Computed values

| compound | symmetry | system | method | remark | result | measured |
|---|---|---|---|---|---|---|
| thortveitite-type lutetium pyrosilicate | - | - | r²SCAN | without LO-TO splitting | highest Γ-point phonon frequency 1107 1/cm | - |
| VCoSi | Pnma | sheared by +2.25% between the [001] and [010] axes | GGA-PBEsol | - | near-Fermi-level density of states (DOS, window half-width ≈ 0.4 eV) 0.745 states/eV per atom; energy relative to the unstrained structure 2.417 meV per atom; τ 2.945 GPa | - |
| bismuth-I | - | - | GGA-PBEsol | - | mean atomic volume 34.4 Å³/atom | volume 35.07 Å³/atom (78 K, diffraction) |
| CaCdF4 | Cmmm | - | GGA-PBEsol | doubtful | orientationally averaged effective hole mass (harmonic average) 2.336 mₑ | - |
| InCu3O2 | Pmma | - | revPBE | - | ΔEf -0.34 eV/atom | - |
| In4NPAs2 | P-42m | - | GGA-PBEsol | - | mean atomic volume 23.8 Å³/atom | - |
| germanium monosulfide (GeS) | - | atomically thin sheet, in-plane strain: +0.75%, biaxial | GGA-PBE | - | mean nearest-neighbour distance 2.421 Å; geometric thickness (center to center of the outermost atoms) 2.547 Å; minimum distance from S to its nearest neighbors 2.421 Å; distance from sulfur to the furthest atom in its first coordination sphere 2.472 Å | - |
| KNbF3 | Pm-3m | P = 12 GPa | vdW-DF-cx | - | theoretical VBM–CBM gap 0.00 eV | - |
| WNbVSi6 | P2 | -0.8% uniaxial strain along [001] | SevenNet-l3i5 (machine-learned potential) | - | mean atomic volume 13.7 Å³/atom | - |
| BiSbSe3 | - | atomically thin sheet, in-plane strain: +1.5%, biaxial | r²SCAN+D4 | - | electron effective mass m* 0.13 mₑ | - |
| AgAuTe | Fddd | - | PBE+D3(BJ) | - | ΔEf 0.08 eV/atom | - |
| Al12As9SbP2 | Pm | biaxial ε∥ = +2.4%, (010) plane | HSEsol | - | theoretical smallest valence-to-conduction band gap at the same k-point 1.742 eV | - |
| InSbS3 | R3m | - | LDA | - | orientationally averaged effective hole mass (harmonic average) 0.643 mₑ | - |
| BeMgO2 | P3m1 | - | mBJ | - | orientationally averaged effective hole mass (harmonic average) 3.229 mₑ | - |
| SnAl2GeO6 | R3 | biaxial ε∥ = -1.2%, (0001) plane | GLLB-SC | - | theoretical smallest valence-to-conduction band gap at the same k-point 3.126 eV | - |
| PtPdTe4 | P2/m | biaxial ε∥ = +2%, (001) plane | GGA-PBEsol | - | mean atomic volume 24.7 Å³/atom | - |
| h-scandium nitride | - | from an initial WZ structure | GGA-PBE | - | theoretical smallest valence-to-conduction band gap at the same k-point 1.161 eV | ScN (rock-salt, Fm-3m): smallest direct gap 2.1 eV |
| Li2TaSbO6 | R-3 | - | r²SCAN | - | theoretical VBM–CBM gap 3.39 eV | - |
| NaCl-type strontium oxide | - | - | GW (G0W0@PBE) | - | theoretical smallest valence-to-conduction band gap at the same k-point 5.034 eV | smallest direct gap 5.79 eV (NaCl structure, 2 K, at X) |
| MgH4O2Cl2 | C2/m | sheared by +1.12% between the [001] and [010] axes | GGA-PBE | - | static dielectric constant κ 5.4 | - |
| wurtzite magnesium telluride | P6_3mc | biaxial ε∥ = +2.4%, (11-20) plane | PET-MAD-S 1.6 (machine-learned potential) | - | energy relative to the unstrained structure 6.711 meV per atom; direction-averaged in-plane stress σip (positive for tension) 1.323 GPa | - |
| antimony telluride (Sb2Te3) | Pnma | biaxial ε∥ = +3%, (100) plane | r²SCAN0 | - | theoretical VBM–CBM gap 1.61 eV | unstrained Sb2Te3 (R-3m): band gap 0.3 eV (300 K) |
| SiGe | P3m1 | biaxial ε∥ = +1%, (10-10) plane | GFN1-xTB (tight binding) | - | energy relative to the unstrained structure 2.093 meV per atom; direction-averaged in-plane stress σip (positive for tension) 1.439 GPa | - |
| SrPbZr2O6 | P4/mmm | - | GGA-PBEsol | doubtful: it includes the strain energy of another functional's geometry | ΔEf -2.91 eV/atom | - |